DFT results

monoclinic Al10Li5N20Nb3V2 (#4), (0 0 1) surface by r²SCAN → surface energy 1.84 J/m²
trigonal Ba3K2O15Ta2W2 (#164) by r²SCAN → net magnetic moment 0.00 μB per atom
half-Heusler AuLiSb by r²SCAN → resistivity at 300 K of a square wire 8 nm wide in r2SCAN 24.2 μΩ cm
CaMnO3 (Pnma) by r2SCAN+U → free path beyond which half of the heat is carried at 300 K by the Boltzmann equation in r2SCAN+U 40.5 nm, share of the heat-carrying phonons' scattering that is by four-phonon collisions at 300 K by the Boltzmann equation in r2SCAN+U 7.0 %
triclinic Cu3In9Se14 (#1) by r²SCAN → calculated band gap 0.99 eV
AuO (P21/c), gap: G0W0, wavelength: 193, period: 100, width: 30, height: 150 by Meep, on r2SCAN with the gap of G₀W₀@r2SCAN → wire-grid extinction ratio at 193 nm 36.4 dB, wire-grid transmittance at 193 nm 28 %
rhombohedral Al7Sb9 (#160) by r2SCAN+rVV10 → density 4.51 g/cm³, cohesive energy 3.31 eV/atom
CrB-type BMn, (1 3 0) surface by r²SCAN → work function 4.44 eV
triclinic BaGa2S6Si (#1) by r2SCAN, of the electrons alone, at long wavelengths → birefringence 0.061, refractive index 2.254
tetragonal H4Li4Rh (#87) by r²SCAN → volume 8.8 Å³ per atom [lab value: volume 9.18 Å³/atom (diffraction)]
trigonal MgSSeZn (#156) by HSE → volume 23.0 Å³ per atom
orthorhombic CoGeTh (#62) by r²SCAN → density 10.49 g/cm³, energy above competing phases 51 meV/atom, cohesive energy 5.40 eV/atom, states at Fermi level 0.16 per eV per atom
monoclinic BiGeMgO6Y (#4) by HSE → net magnetic moment 0.00 μB per atom
hexagonal KNZn (#194) by r²SCAN → bulk modulus 68 GPa
orthorhombic O17SbTaZr6 (#46) by r²SCAN → density 6.80 g/cm³, energy above competing phases -3 meV/atom, cohesive energy 7.05 eV/atom
orthorhombic CdSb4Zn (#22) by r2SCAN+rVV10 → formation energy -0.01 eV per atom
orthorhombic HfO6Ti2 (#60) by HSE06, of the electrons alone, at long wavelengths → refractive index 2.288, birefringence 0.162
Co2Al4O9 (P-3c1), temperature: 300, mass of: Co, mass: 69.7 by Boltzmann equation in the hybrid HSE06, with Co's mass set to 69.7 → share of the lattice thermal conductivity that is tunnelling between modes at 300 K by the Boltzmann equation in HSE06, with one element's mass changed 1.66 %, share of the heat-carrying phonons' scattering that is by four-phonon collisions at 300 K by the Boltzmann equation in HSE06, with one element's mass changed 1.6 %, free path beyond which half of the heat is carried at 300 K by the Boltzmann equation in HSE06, with one element's mass changed 105.7 nm, lattice thermal conductivity along a at 300 K by the Boltzmann equation in HSE06, with one element's mass changed 33.34 W/(m K), lattice thermal conductivity along b at 300 K by the Boltzmann equation in HSE06, with one element's mass changed 33.34 W/(m K), lattice thermal conductivity along c at 300 K by the Boltzmann equation in HSE06, with one element's mass changed 32.85 W/(m K)
tetragonal Ag2I4Zn (#82), (0 0 1) surface, different surface termination by r²SCAN → surface energy 0.23 J/m²
tetragonal CaCd2Cu4 (#139) by r²SCAN → formation energy -0.04 eV per atom
cubic LiNiScSi (#216), (2 1 0) surface, NM calculation by r²SCAN → work function 3.23 eV
In3AlO6 (R-3) by Boltzmann equation in r2SCAN → share of the lattice thermal conductivity that is tunnelling between modes in r2SCAN at 300 K 4.00 %, ratio of the best direction's lattice thermal conductivity to the worst's at 300 K by the Boltzmann equation in r2SCAN 1.21, lattice thermal conductivity in its worst direction at 300 K by the Boltzmann equation in r2SCAN 11.24 W/(m K), mean width of the phonons, as a share of their frequency, in r2SCAN at 300 K 1.7 %, mean lattice thermal conductivity at 300 K by the Boltzmann equation in r2SCAN 12.82 W/(m K)
SiO2 (I-4) by r²SCAN → hydrostatic piezoelectric coefficient 0.0 pC/N, largest piezoelectric shear coefficient 4.5 pC/N, largest coupling of a shear thickness vibration 1.1 %
cubic AgCu4Dy (#216) by r²SCAN → phonon-limited resistivity at 300 K along the best direction in r2SCAN 30.36 μΩ cm, ratio of the highest to the lowest resistivity by direction in r2SCAN 1.00, phonon-limited resistivity at 77 K by Ziman's formula in r2SCAN 5.18 μΩ cm, rise of the phonon-limited resistivity with temperature at 300 K in r2SCAN 0.356 % per K, Drude lifetime of the electrons at 300 K in r2SCAN 14.5 fs, plasma energy in r2SCAN 3.34 eV
rhombohedral CdHf2MgN4 (#160) by r2SCAN+rVV10 → net magnetic moment 0.00 μB per atom
CAsOF7 (Cm), element: C, hole: whole by r2SCAN, with a whole hole → first inflection of the C K edge with a whole hole 290.4 eV, first peak of the C K edge with a whole hole 290.7 eV, cross-section at the first peak of the C K edge with a whole hole 10.643 Mb, tallest peak of the C K edge with a whole hole 290.7 eV
PtPS (Pbcn), gap: HSE06, wavelength: 248, period: 100, width: 30, height: 150 by an index that was given by hand (remark: with an index that was given by hand) → wire-grid extinction ratio at 248 nm 47.7 dB, wire-grid transmittance at 248 nm 42 %, film's refractive index n at 248 nm 2.68, film's extinction coefficient k at 248 nm 1.68
rhombohedral Cl2S2Sc3 (#166) by r²SCAN → density 3.14 g/cm³, energy above competing phases 26 meV/atom, cohesive energy 5.11 eV/atom, states at Fermi level 0.56 per eV per atom
tetragonal CeCmO4 (#129) by r²SCAN → formation energy -3.37 eV per atom
TiWMoO8 (P21) by r2SCAN+rVV10 → formation energy -2.51 eV per atom
orthorhombic Ca4GaSe3 (#63), (1 1 1) surface by r²SCAN → work function 2.95 eV
BaMnO3 (P63cm) by r2SCAN+U → calculated band gap 2.87 eV